DFT results

Within r2SCAN+rVV10, Li2BiTaO6 [Pc] is found to have an average volume per atom of 10.9 Å³/atom.
Pd$_{29}$Se$_4$ [P-42m] was studied in r2SCAN+rVV10, where its average volume per atom equals 16.2 Å³/atom.
W$_2$Bi$_4$TeO$_{15}$ [C2/c] was studied in r2SCAN+U, where its average volume per atom equals 13.4 Å³/atom.
Within r2SCAN+rVV10, Hf$_3$BiSi$_3$BO$_{16}$ [P-4m2] is found to have an average volume per atom of 10.5 Å³/atom.
Within r2SCAN, Co$_7$Sc$_4$Ge$_6$ [Im-3m] is found to have an average volume per atom of 14.0 Å³/atom.
Pt$_4$LiCs$_7$Br$_8$Cl$_{16}$ [P-4m2] was studied in HSEsol, where its average volume per atom equals 30.9 Å³/atom.
Pd$_4$LaBa$_3$ [P2$_1$/m] was studied in r2SCAN, where its average volume per atom equals 29.4 Å³/atom.
Within r2SCAN, Hf$_3$Au$_4$O$_8$ [R-3m] is found to have an average volume per atom of 15.1 Å³/atom.
Within r2SCAN, MgSrB$_2$O$_5$ [P2$_1$/c] is found to have an average volume per atom of 11.2 Å³/atom.
Within LDA, Au$_3$Tm [I4/mmm] is found to have an average volume per atom of 18.1 Å³/atom. As measured, Au3Tm (Pmmn) has a volume of 18.83 Å³/atom (diffraction).
Within HSE06, Tc$_6$Ca$_5$O$_{24}$ [C2] is found to have an average volume per atom of 13.7 Å³/atom.
CuThPO [P4/nmm] was studied in r2SCAN, where its average volume per atom equals 15.7 Å³/atom.
Bi2Sb2Te3 [R-3m] was studied in r2SCAN+rVV10, where its average volume per atom equals 33.4 Å³/atom.
IrTe [P-3m1] was studied in r2SCAN+D4, where its average volume per atom equals 23.6 Å³/atom. Experimentally, IrTe (P63/mmc) has a volume of 18.09 Å³/atom (diffraction).
Within r2SCAN+U, MoTaO$_5$ [C2/c] is found to have an average volume per atom of 12.1 Å³/atom.
OsSc$_2$Si$_2$ [Pbam] was studied in r2SCAN, where its average volume per atom equals 16.6 Å³/atom.